{"compound": "elemental iron (Fe)", "space_group": "Fm-3m, cubic", "method": "DFT (PBEsol)", "remark": "doubtful", "DOS near E_F (about ±0.2 eV) [states/eV per atom]": 1.628, "mean Fermi velocity ⟨v_F⟩ [10⁵ m/s]": 3.744, "Voigt–Reuss–Hill shear modulus [GPa]": 191.4, "Young's modulus (Voigt–Reuss–Hill average) [GPa]": 478.5, "elastic modulus C11 [GPa]": 472.1, "elastic modulus C12 [GPa]": 242.8, "observed": "Fe (Im-3m): shear modulus 80.26 GPa (298 K), Young's modulus 205 GPa (polycrystal, mean of compiled measurements)"}
{"compound": "LiCaTl2", "space_group": "F-43m, cubic", "method": "DFT-LDA", "DOS near E_F (about ±0.2 eV) [states/eV per atom]": 0.575, "mean Fermi velocity ⟨v_F⟩ [10⁵ m/s]": 5.953}
{"compound": "TaGe", "space_group": "F-43m, cubic", "method": "r2SCAN meta-GGA", "DOS near E_F (about ±0.2 eV) [states/eV per atom]": 0.689, "mean Fermi velocity ⟨v_F⟩ [10⁵ m/s]": 4.349}
{"compound": "Mg2CuGeO4", "space_group": "Cm, monoclinic", "method": "DFT (PBE)", "DOS near E_F (about ±0.2 eV) [states/eV per atom]": 0.338}
{"compound": "MnCu3", "space_group": "Cmmm, orthorhombic", "system": "+1.5% uniaxial strain along [010], other dimensions held", "method": "DFT (PBE)", "remark": "not the ground state", "DOS near E_F (about ±0.2 eV) [states/eV per atom]": 0.456, "mean Fermi velocity ⟨v_F⟩ [10⁵ m/s]": 4.559, "degree of spin polarisation around E_F [%]": -35.97, "largest on-site spin moment [μ_B]": 3.415}
{"compound": "MnCoGe", "space_group": "P63/mmc", "system": "+2% biaxial strain in the (0001) plane", "method": "r2SCAN meta-GGA", "DOS near E_F (about ±0.2 eV) [states/eV per atom]": 0.383, "degree of spin polarisation around E_F [%]": 1.51, "largest on-site spin moment [μ_B]": 3.649, "observed": "MnCoGe (hexagonal Ni2In-type, P63/mmc): ordered moment 2.4 μB (for Mn, NMR)"}
{"compound": "Hf2NbN3", "space_group": "P-3m1, trigonal", "method": "DFT (PBE)", "DOS near E_F (about ±0.2 eV) [states/eV per atom]": 0.333}
{"compound": "PtPd2CoSi4", "space_group": "Pm, monoclinic", "method": "DFT-LDA", "DOS near E_F (about ±0.2 eV) [states/eV per atom]": 0.244}
{"compound": "Ca2CuO2Br2", "system": "sheet, +0.8% biaxial strain in its plane", "method": "DFT (PBE)", "DOS near E_F (about ±0.2 eV) [states/eV per atom]": 0.124}
{"compound": "Ti9Nb", "space_group": "P-6m2, hexagonal", "system": "at 10 GPa", "method": "DFT-LDA", "DOS near E_F (about ±0.2 eV) [states/eV per atom]": 1.173}
{"compound": "TaW2MoN4", "space_group": "P-3m1, trigonal", "system": "-2.4% biaxial strain in the (0001) plane", "method": "optB88-vdW", "DOS near E_F (about ±0.2 eV) [states/eV per atom]": 0.406}
{"compound": "HfZr2TiN4", "space_group": "C2/m, monoclinic", "system": "-1% uniaxial strain along [001]", "method": "r2SCAN meta-GGA", "DOS near E_F (about ±0.2 eV) [states/eV per atom]": 0.361, "energy relative to the unstrained structure [meV per atom]": 1.291, "σ (uniaxial, tension positive) [GPa]": -3.531}
{"compound": "Ge8SiC", "space_group": "Imm2", "system": "+3.38% shear strain between [100] and [010]", "method": "GFN1-xTB (tight binding)", "DOS near E_F (about ±0.2 eV) [states/eV per atom]": 0.057, "energy relative to the unstrained structure [meV per atom]": 2.361, "tangential stress [GPa]": 1.040}
{"compound": "TaNbS2Se2", "system": "sheet", "method": "r2SCAN meta-GGA", "DOS near E_F (about ±0.2 eV) [states/eV per atom]": 0.477}
{"compound": "RuCo2Cu", "space_group": "Cm, monoclinic", "system": "+3% biaxial strain in the (100) plane", "method": "DFT (PBEsol)", "DOS near E_F (about ±0.2 eV) [states/eV per atom]": 1.356, "mean Fermi velocity ⟨v_F⟩ [10⁵ m/s]": 2.145, "degree of spin polarisation around E_F [%]": -32.76, "largest on-site spin moment [μ_B]": 1.681}
{"compound": "Pb2Ge", "space_group": "Fm-3m, cubic", "method": "DFT (PBEsol)", "DOS near E_F (about ±0.2 eV) [states/eV per atom]": 0.291, "mean Fermi velocity ⟨v_F⟩ [10⁵ m/s]": 7.912, "Voigt–Reuss–Hill shear modulus [GPa]": 6.46, "Young's modulus (Voigt–Reuss–Hill average) [GPa]": 18.52, "elastic modulus C11 [GPa]": 60.35, "elastic modulus C12 [GPa]": 39.87}